Calculated properties

We ran r2SCAN+SOC on the F_S defect (next to 2 Hf and 1 Sb) in a sheet of HfSbS₄ (site fraction 1/24) (remark: doubtful) and found that its work function φ is 5.9 eV.
When the Zr₄GeSi(101) surface (space group P4/mcc) (4.1 Å thick) is calculated with HSE06 (remark: doubtful: it includes the strain energy of another functional's geometry), the surface energy per unit area is 2.1 J m-2.
When TiTa (space group Cmmm) is calculated with HSE12, the calculated E_gap is 0.0 eV.
When the Ni₆In₂SnSb(112̄0) surface (space group P6̄m2) (8.3 Å thick) is calculated with MS1, the density of electronic states g(E) within roughly 0.2 eV on either side of the Fermi level is 0.649 states/eV per atom.
We ran r2SCAN on the Ba₃Pd₂Cu₂(010) surface (space group C2/m) (6.6 Å thick) and found that its surface energy per unit area is 0.8 J m-2.
When Co substituting for Pt (site 4 of 5) in Pt5Cu3 (space group P1) (1 in 15) is calculated with r2SCAN, the a-axis lattice constant is 4.680 angstrom, the cell parameter along the b axis is 4.664 angstrom, the cell parameter along the c axis is 5.402 angstrom, the mean dopant-site bond length (CN = 12) is 2.672 angstrom and the atomic volume change ΔΩ/Ω0 is -0.984 %.
We ran PET-MAD-S 1.6 (machine-learned potential) on HfZrPdS6 (space group P1) and found that its B0 is 28 GPa.
We ran LDA on Y₂Zn₆Ge₃ (space group P31m) and found that its density of electronic states g(E) within roughly 0.4 eV on either side of the Fermi level is 0.188 states/eV per atom.
We ran r2SCAN+D3(BJ) on As (space group P-3m1) and found that its a-axis lattice constant is 3.582 angstrom, its cell parameter along the c axis is 4.509 angstrom, its density is 4.966 g/cm^3, its nearest-neighbor distance averaged over all atoms is 2.477 angstrom and its average spacing between adjacent layers is 4.509 angstrom. Measurements on As (P-3m1) find a = 3.61 Å (film, 1 layer, low-energy electron diffraction). Measurements on As (grey, trigonal, R-3m) find a density of 5.73 g/cm³ (298 K).
When the Zn_Al defect (site 2 of 4) in kyanite (Al₂SiO₅) (site fraction 1/8) is calculated with PBE0, the calculated maximum bandgap in the neighbourhood of the Fermi energy is 6.041 eV, the calculated HOMO-LUMO energy gap ΔEHL is 1.724 eV, the total spin moment ms of the cell is 1 Bohr magnetons and the max. atomic spin moment ms is 0.430 Bohr magnetons. Experiment gives undoped Al2SiO5 (kyanite, P-1) a band gap of 9.4 eV (300 K, normal-incidence specular reflectance).
We ran rMS-RPBEl on a neutral Al-on-In antisite in Zr6InAl (space group Pm-3) (32-atom cell) and found that its density of electronic states g(E) within roughly 0.4 eV on either side of the Fermi level is 1.121 states/eV per atom.
When a 2D slab of Hf₃VS₄Se₄ (space group Pm) (1-layer) is calculated with HSE06+D3(BJ), the magnetization M is 0.1 μB per atom.
We ran r2SCAN on BeCd₄Se₄S (space group I4̄) and found that its formation enthalpy is -0.8 eV/atom.
When the PtAu₅Cu₆(001) surface (space group Immm) (5.9 Å thick) is calculated with r2SCAN+SOC (remark: doubtful: it includes the strain energy of another functional's geometry), the surface energy per unit area is 1.4 J m-2.
We ran HISS on the (101) surface of La4YSn3 (space group I4/mcm) (5.6 Å film) and found that its density of electronic states g(E) within roughly 0.2 eV on either side of the Fermi level is 0.714 states/eV per atom.
When InAl2NP2 (space group I-4m2) is calculated with PBEsol, the calculated E_gap is 0.3 eV.
When a neutral Al vacancy (site 1 of 7) in Al7P4As3 (space group Cm) (42-atom cell, from the pure elements) is calculated with HSE06, the formation enthalpy is 5.3 eV.
When the Nb_Ta defect (site 2 of 2) in TaWC (space group P3̄m1) (dopant: Nb, 25%) is calculated with r2SCAN+SOC, the density of electronic states g(E) within roughly 0.4 eV on either side of the Fermi level is 0.340 states/eV per atom.
When the Ti₄FeZn(110) surface (space group P4/mmm) (10.4 Å thick) is calculated with HISS, the calculated E_gap is 0.0 eV.
When the CoPd₃(110) surface (space group P4/mmm) (3.8 Å thick) is calculated with HSE06 (remark: doubtful: it includes the strain energy of another functional's geometry), the surface energy per unit area is 1.6 J m-2.
When the WPt₂Ni₂(001) surface (space group C2/m) (8.6 Å thick) is calculated with r2SCAN, the work function φ is 4.9 eV.
We ran PBEsol on Ta₂Ti₅WMo₄ (space group I4/mmm) and found that its B0 is 191 GPa.
We ran OFR2 on the Mg_Ag defect (next to 5 Ag and 7 Al) in Ag₄Al₅ (space group C2/m) (site fraction 1/12) and found that its density of electronic states g(E) within roughly 0.4 eV on either side of the Fermi level is 0.332 states/eV per atom.
We ran HSE12 on Ba₃CaO₄ (space group Pm3̄m) and found that its mh* (harmonic average over directions) is 0.847 m0.
When the Co₂Cu₅(100) surface (space group Immm) (6.1 Å thick) is calculated with r2SCAN+rVV10, the max. atomic spin moment ms is 2.037 Bohr magnetons.
When the Sc₃Ir₂Zn(110) surface (space group P4/mmm) (6.7 Å thick) is calculated with HSE06, the calculated E_gap is 0.0 eV.
We ran r2SCAN+SOC on the neutral Geᵢ defect in La₄Ge₃ (space group I4̄3d) (28-atom simulation cell, La-rich chemical potentials) (remark: doubtful: it includes the strain energy of another functional's geometry) and found that its formation enthalpy is 3.2 eV.
We ran MS-B86bl on Ca2HfTaN4 (space group P2/m) and found that its density of electronic states g(E) within roughly 0.4 eV on either side of the Fermi level is 0.198 states/eV per atom.
We ran SCAN on the S_P defect (9-fold site) in TiIrP (space group P31m) (site fraction 1/9) (remark: doubtful: it includes the strain energy of another functional's geometry) and found that its energy of substitution is 0.9 eV.
We ran SevenNet-l3i5 (machine-learned potential) on the neutral Cuᵢ defect in Sc₄ZrCu (space group P4/mmm) (24-atom host supercell, chemical potentials taken from the elemental phases) and found that its formation enthalpy is 0.7 eV.
When Li₃Ba₂TaN₄ (space group C2/c) is calculated with LAK, the mh* (harmonic average over directions) is 1.807 m0.
We ran HSE06 on the Se_Bi defect in rhombohedral double perovskite Ba₂BiTaO₆ (site fraction 1/4) and found that its calculated maximum bandgap in the neighbourhood of the Fermi energy is 3.052 eV and its calculated HOMO-LUMO energy gap ΔEHL is 0.000 eV. Experiment gives Ba2BiTaO6 (R-3) a band gap of 3.2 eV (film, 40 nm, optical absorption).